DFT results

TaNiGa [F-43m] by DFT (PBEsol) => volume 15.2 Å³ per atom
Ti5S2Se6Te2 [P3m1], +2% biaxial strain in the (0001) plane by rVV10 => volume 23.6 Å³ per atom
RbBTiO4 [F-43m] by PET-OMat-S (machine-learned potential) => volume 15.8 Å³ per atom
Sr3Zn4 [Immm] by DFT (PBEsol) => volume 27.5 Å³ per atom
V3Cu2 [I4/mmm] by DFT (PBEsol) => volume 12.3 Å³ per atom
Nb6PtAg [Pm-3] by PET-OMAD-S (machine-learned potential) => volume 17.1 Å³ per atom
TiTaAgAl [Pmmm] by rMS-RPBEl => volume 16.7 Å³ per atom
Ba3Pb2SnS6 [C2] by r²SCAN+rVV10+SOC => volume 29.6 Å³ per atom
B4PAsSb2 [Amm2] by DFT (PBEsol) => volume 15.0 Å³ per atom
rocksalt potassium fluoride by DFT (r2SCAN) => volume 18.8 Å³ per atom; vs experiment: volume = 19.11 Å³/atom (diffraction)
Pb4SnTe5 [R-3m] by DFT (PBEsol) => volume 33.0 Å³ per atom
Y6WO12 [R-3], -1.2% uniaxial strain along [0001] by PET-MAD-S 1.6 (machine-learned potential) => volume 13.4 Å³ per atom; vs experiment: unstrained Y6WO12 (R-3): volume = 13.48 Å³/atom (diffraction)